Computed values

- orthorhombic ordered Cd₀.₂₅Zn₀.₇₅Se₀.₁₂₅S₀.₆₂₅Te₀.₂₅ (#35), under biaxial strain of +2% in the (001) plane, other dimensions fixed: PBE+D3 effective mass of electrons 0.11 m_e
- rutile magnesium fluoride (#136), under uniaxial strain of -3% in the [100] direction: PBEsol minimum optical phonon frequency ω_min at the Γ point (imaginary modes negative) 84.77 cm-1, direction-averaged optical dielectric constant 2.003; vs experiment: unstrained MgF2 (rutile, P42/mnm): electronic permittivity 1.9
- cubic lithium iodide (#225), under 1 GPa: PBE V/N 26.0 Å³/atom; vs experiment: LiI (Fm-3m) at ambient pressure: volume 27.00 Å³/atom (diffraction)
- cubic Laves phase Co₂Ta: PBE V/N 12.7 Å³/atom; vs experiment: volume 12.59 Å³/atom (diffraction)
- monoclinic cobalt diarsenide: PBEsol unit cell dimension a 5.854 Å, lattice constant b 5.809 Å, c 5.912 Å, D_calc 7.688 g cm⁻³, average nearest-neighbour interatomic distance 2.310 Å, cell angle beta (conventional cell) 116.2 deg; vs experiment: a = 5.911, b = 5.868, c = 5.959 Å (powder, on the paper's own axes), density 7.479 g/cm³ (monoclinic, 300 K)
- anatase-type SnO2 (I41/amd): WC ΔHf -1.67 eV/atom; vs experiment: SnO2 (tetragonal, P42/mnm): formation enthalpy -580.7 kJ/mol (298 K)
- Cu3Au-type MnNi₃: r2SCAN V/N 11.2 Å³/atom; vs experiment: volume 11.60 Å³/atom (diffraction)
- rhombohedral Pd₅SiSn (#160): PBE D_calc 9.561 g cm⁻³, average nearest-neighbour interatomic distance 2.610 Å, unit cell dimension a 4.258 Å, c 22.52 Å, average distance from the Si site to its 13 nearest neighbors 2.859 Å
- c-zirconium oxide: r2SCAN ΔHf -3.69 eV/atom; vs experiment: ZrO2 (phase not stated): formation enthalpy -1090 kJ/mol (298 K)
- tetragonal GaRu₂EuAs (#107), under biaxial strain of -0.75% in the (001) plane: MACE-MPA-0 (machine-learned potential) strain energy Es 0.995 meV/atom, average in-plane normal stress (+ tensile, − compressive) -1.116 GPa
- A15 V₃Ge (#223): LDA DOS within ~0.2 eV of EF 1.544 states/eV per atom
- CrNiSe2 (P-3m1): HSEsol calculated band gap 0.00 eV
- tetragonal nickel titanium (#129), under 7.5 GPa: PET-MAD-S 1.6 (machine-learned potential) enthalpy relative to the P-6m2 phase -177.3 meV/atom
- orthorhombic titanium orthosilicate (#65), under biaxial strain of -1.5% in the (001) plane: rigid-ion Morse (force field) V/N 9.2 Å³/atom
- 19H-silicon carbide: HSE06@PBE calculated minimum vertical band gap 4.152 eV; vs experiment: SiC (cubic, F-43m): smallest direct gap 6.0 eV (300 K)
- hexagonal CdCo (#187): optB86b-vdW DOS within ~0.2 eV of EF 1.320 states/eV per atom, average electron speed at the Fermi level 2.305 10⁵ m/s, spin polarisation near the Fermi level -75.27 %, maximum site-projected spin moment 1.525 μ_B
- tetragonal In₃Sc₃YN₇ (#107): PBE unit cell dimension a 3.305 Å, c 32.53 Å, D_calc 6.226 g cm⁻³, average nearest-neighbour interatomic distance 2.275 Å
- tetragonal ordered Hf₀.₅Zr₀.₅GeO₄ (#82), under biaxial strain of +1.6% in the (001) plane: PBEsol (remark: doubtful) reciprocal of the direction-averaged inverse hole effective mass 5.342 m_e
- monoclinic ordered Hf₀.₅Zr₀.₅O₂ (#7), under 1.5 GPa: PBE (remark: doubtful) reciprocal of the direction-averaged inverse hole effective mass 2.517 m_e
- Hf2CoNi2Si4 (Imm2): revPBE (remark: doubtful: it includes the strain energy of another functional's geometry) ΔHf -0.28 eV/atom
- tetragonal Sn₄PbSe₅ (#139): PBEsol V/N 26.7 Å³/atom
- trigonal ordered In₀.₅Ga₀.₅As (#156), in the unit cell of InGaP₂: PBEsol average nearest-neighbour interatomic distance 2.425 Å, average distance from the As site to its 4 nearest neighbors 2.454 Å
- rhombohedral ordered PbS₀.₂₅Se₀.₂₅Te₀.₅ (#160), under biaxial strain of +1% in the (0001) plane: LDA strain perpendicular to the (0001) plane -1.129 %
- monoclinic AuCoSe₄ (#14): PBE DOS within ~0.4 eV of EF 0.537 states/eV per atom